{"formula": "W2Si3C5", "sg": "R3m", "xc": "DFT (PBE)", "calculated electronic band gap [eV]": 0.00}
{"formula": "YLiSi", "sg": "P-62m", "case": "-1.2% biaxial strain in the (0001) plane", "xc": "PET-OMat-S (machine-learned potential)", "mean atomic volume [Å³ per atom]": 19.8}
{"formula": "SD-Li2PNO2", "xc": "revPBE+D3(BJ)", "mh* (harmonic average over directions) [m_e]": 4.787}
{"formula": "RuCoB", "sg": "Fmmm", "xc": "DFT-LDA", "N(E) within ~0.2 eV of EF [states/eV per atom]": 1.052, "spin polarization around the Fermi energy [%]": -22.90, "largest atomic spin magnetic moment [Bohr magnetons]": 1.101}
{"formula": "Tl4Ga4S3Se5", "sg": "P3m1", "case": "+1% (0001) biaxial strain", "xc": "PET-MAD-S 1.6+D3(BJ) (machine-learned potential)", "strain-induced change in total energy [meV per atom]": 1.456, "mean in-plane stress (negative in compression) [GPa]": 0.870}
{"formula": "Sc3Ta3Al2N2", "sg": "Amm2", "xc": "DFT (PBEsol)", "a [Å]": 8.614, "unit-cell edge length b [Å]": 3.230, "lattice constant c [Å]": 11.00, "crystallographic density Dx [g/cm³]": 8.241, "avg. NN distance rNN [Å]": 2.289, "minimum distance from N to its nearest neighbors [Å]": 2.148}
{"formula": "MgZnO2", "sg": "P-6m2", "case": "-1.5% (10-10) biaxial strain", "xc": "PBE+U", "mean atomic volume [Å³ per atom]": 11.1}
{"formula": "TaGe", "sg": "F-43m", "xc": "SevenNet-0 (machine-learned potential)", "mean atomic volume [Å³ per atom]": 24.4}
{"formula": "NiAs-type PtSb", "sg": "P63/mmc", "xc": "AM05", "N(E) within ~0.2 eV of EF [states/eV per atom]": 0.478, "average band velocity magnitude at EF [10⁵ m/s]": 7.453}
{"formula": "PdNiSi", "sg": "P-62m", "case": "+4.5% strain applied along the [0001] axis", "xc": "DFT (PBEsol)", "a [Å]": 5.981, "lattice constant c [Å]": 3.600, "crystallographic density Dx [g/cm³]": 8.630, "avg. NN distance rNN [Å]": 2.335, "minimum distance from Pd to its nearest neighbors [Å]": 2.419, "maximum first-shell bond length around palladium [Å]": 2.777}
{"formula": "Ni3Fe", "sg": "Fm-3m", "xc": "EAM (force field)", "relative energy E_rel (reference: Pm-3m structure) [meV per atom]": 168.9}
{"formula": "Nb3W2Mo2", "sg": "Fmm2", "xc": "DFT (PBEsol)", "mean atomic volume [Å³ per atom]": 16.3}
{"formula": "HAlO2", "sg": "Pmn2_1", "xc": "DFT (PBEsol)", "remark": "doubtful", "lowest zone-center optical phonon frequency (negative if imaginary) [1/cm]": 268.6}
{"formula": "tiemannite (HgSe)", "case": "biaxially strained by +4.5% in the (001) plane, cell otherwise fixed", "xc": "DFT (PBE)", "lowest zone-center optical phonon frequency (negative if imaginary) [1/cm]": 88.08}
{"formula": "AgHF2", "sg": "R-3m", "xc": "PET-MAD-S 1.6 (machine-learned potential)", "B0 [GPa]": 46}
{"formula": "RuAl2", "sg": "P-3m1", "case": "on the lattice of CoAl2", "xc": "SevenNet-0 (machine-learned potential)", "lowest zone-center optical phonon frequency (negative if imaginary) [1/cm]": 164.9}
{"formula": "Fe5Co3", "sg": "Cmmm", "case": "+0.75% biaxial strain in the (001) plane", "xc": "DFT (PBE)", "magnetic moment per atom [μB/atom]": 2.26}
{"formula": "SnGe3Se4", "sg": "Pm", "xc": "DFT (r2SCAN)", "remark": "doubtful: it includes the strain energy of another functional's geometry", "enthalpy of formation [eV atom⁻¹]": -0.24}
{"formula": "NbRh", "sg": "P4/mmm", "experiment": "volume 15.38 Å³/atom (diffraction)", "xc": "PET-MAD-S 1.6 (machine-learned potential)", "mean atomic volume [Å³ per atom]": 15.7}
{"formula": "Hf5ZrN6", "sg": "P-6m2", "case": "-3.6% (11-20) biaxial strain", "xc": "DFT (PBE)", "a [Å]": 3.089, "lattice constant c [Å]": 15.77, "crystallographic density Dx [g/cm³]": 13.24, "avg. NN distance rNN [Å]": 2.192, "minimum distance from Zr to its nearest neighbors [Å]": 2.214, "maximum first-shell bond length around zirconium [Å]": 2.271}
{"formula": "In3As2Sb", "sg": "Imm2", "xc": "DFT (PBE)", "remark": "doubtful", "arithmetic mean of the Voigt and Reuss shear moduli [GPa]": 22.81, "aggregate Young's modulus Y (VRH) [GPa]": 58.33, "Poisson's ratio νH in the Hill approximation": 0.278, "estimated Vickers hardness (empirical correlation) [GPa]": 3.445, "longitudinal wave velocity of the polycrystalline aggregate [km s⁻¹]": 3.723, "shear sound speed (polycrystalline) [km s⁻¹]": 2.063}
{"formula": "Li2MgNb2O7", "sg": "I4/mmm", "xc": "DFT (PBE)", "mean atomic volume [Å³ per atom]": 11.8}
{"formula": "zinc-blende SiGe", "experiment": "Si0.5Ge0.5 (alloy, amorphous): optical gap 1.43 eV (film, hydrogenated a-Si,Ge:H, about 50 at.% Ge, magnetron sputtered, Tauc plot)", "xc": "rSCAN", "calculated electronic band gap [eV]": 0.77}
{"formula": "NbP", "sg": "P6_3/mmc", "case": "wurtzite starting geometry", "xc": "DFT (PBEsol)", "N(E) within ~0.2 eV of EF [states/eV per atom]": 0.496, "average band velocity magnitude at EF [10⁵ m/s]": 4.326, "arithmetic mean of the Voigt and Reuss shear moduli [GPa]": 39.04, "aggregate Young's modulus Y (VRH) [GPa]": 107.6, "relative energy E_rel (reference: I41md structure) [meV per atom]": 518.3, "Poisson's ratio νH in the Hill approximation": 0.378}
{"formula": "VS2", "sg": "Pa-3", "xc": "DFT-LDA", "remark": "doubtful: it includes the strain energy of another functional's geometry", "enthalpy of formation [eV atom⁻¹]": -0.76}
{"formula": "tetragonal WO3", "sg": "P4/nmm", "experiment": "volume 13.83 Å³/atom (diffraction)", "xc": "MACE-MPA-0 (machine-learned potential)", "mean atomic volume [Å³ per atom]": 14.5}
{"formula": "CaMgAsBr", "sg": "Pmm2", "xc": "DFT (r2SCAN)", "electron effective mass m* [m_e]": 0.23}
{"formula": "Sc2Ge2S5", "sg": "P-3m1", "xc": "DFT-LDA", "remark": "without LO-TO splitting", "highest-frequency Γ mode without LO–TO splitting [1/cm]": 363}
{"formula": "L11 CoPt", "experiment": "CoPt (tetragonal, P4/mmm): saturation moment per atom 1.18 μB", "xc": "revTPSS", "magnetic moment per atom [μB/atom]": 1.06}
{"formula": "Li2HOI", "sg": "Pnma", "xc": "LAK", "calculated smallest valence-to-conduction band gap at the same k-point [eV]": 4.842}
{"formula": "As", "case": "atomically thin sheet, +2% in-plane uniaxial strain perpendicular to the shortest lattice vector", "xc": "hybrid DFT (HSE06)", "EA [eV]": 3.58}
{"formula": "SiC", "sg": "P6_3mc", "case": "starting from P63mc structure 1", "experiment": "SiC (R3m): volume 10.33 Å³/atom (diffraction)", "xc": "DFT-LDA", "mean atomic volume [Å³ per atom]": 10.1}